Computed values

MnFeS2 (P-4m2), -1.5% biaxial strain in the (001) plane, other dimensions held
functional: PBEsol+DMFT
remark: not the ground state
computed energy band gap: 0.00 eV

rhombohedral silver antimony telluride
functional: r2SCAN
computed energy band gap: 0.00 eV
experiment: AgSbTe2 (alloy, Fm-3m): optical gap = 0.38 eV (295 K, infrared diffuse reflectance onset)

ordered Mg0.25Hg0.75Se0.5Te0.5 (Cmm2)
functional: r2SCAN0
computed energy band gap: 1.47 eV

GeZr3 (Pm-3n)
functional: HSE06
computed energy band gap: 0.00 eV
experiment: GeZr3 (tP32 (Ti3P), P42/n): band gap = 0 eV (a metal, no gap)

ordered Cu2ZnSi0.5Ge0.5S4 (Amm2)
functional: HSE12s
computed energy band gap: 2.13 eV

ordered In0.2Al0.8As0.2Sb0.8 (Imm2)
functional: r2SCAN
computed energy band gap: 1.28 eV

Au4GePd4 (I4/mmm)
functional: PBEsol
computed energy band gap: 0.00 eV

H6InGaN2F6 (Cm)
functional: HSE06@PBE
computed energy band gap: 6.78 eV

CrAu8 (I4/mmm)
functional: rMS-RPBEl
computed energy band gap: 0.00 eV

ordered Cu2ZrTe2.5S0.5 (Cm), biaxial ε∥ = +3%, (001) plane
functional: HSE06
computed energy band gap: 0.86 eV

AsFeNi5 (P4/mmm)
functional: v2-sregTM
computed energy band gap: 0.00 eV

ordered Mg0.8Zn0.2S0.2Se0.8 (P1)
functional: PBEsol
computed energy band gap: 2.37 eV

cubic cobalt monogermanide
functional: HSE06
computed energy band gap: 0.00 eV
experiment: band gap = 0 eV (metallic, no gap)

CaPb2Te3 (Immm), [010] axis strained uniaxially by -0.5%
functional: TASK
computed energy band gap: 2.12 eV

CuMgRbTe2 (I-4m2), +3% [110] uniaxial strain, lateral dimensions fixed
functional: HSE06
computed energy band gap: 2.54 eV

Pt2VS6 (C2/m), on the lattice of Pt2TaS6
functional: HSE06
remark: doubtful
computed energy band gap: 0.20 eV

ordered Ba0.5Sr0.5AlF5 (C2), constrained to the BaSrGa2F10 lattice
functional: sX-LDA
computed energy band gap: 8.77 eV

Al5As3Se3 (Pmm2), at 1.5 GPa
functional: DD-r2SCANH
computed energy band gap: 2.29 eV

AsLa4PTe2 (Pmm2), biaxial ε∥ = -1%, (001) plane
functional: EV93
computed energy band gap: 0.00 eV

In5AlN6 (P3m1)
functional: HSE06
computed energy band gap: 0.87 eV

ordered GeS0.5Se0.5 (Pmn2_1), biaxial ε∥ = +0.8%, (010) plane
functional: HSE06@PBE
computed energy band gap: 1.61 eV
experiment: unstrained GeS0.5Se0.5 (alloy, Pnma): band gap = 1.28 eV (optical absorption)

Cu3Ni5Sn4Zr4 (P-43m), constrained to the Zr4Ni5Ag3Sn4 lattice
functional: vdW-DF2
computed energy band gap: 0.00 eV

CrCuPt2 (P4/mmm)
functional: HSE06
computed energy band gap: 0.00 eV

CdLi2SiTe4 (I-42m)
functional: r2SCANh
computed energy band gap: 2.13 eV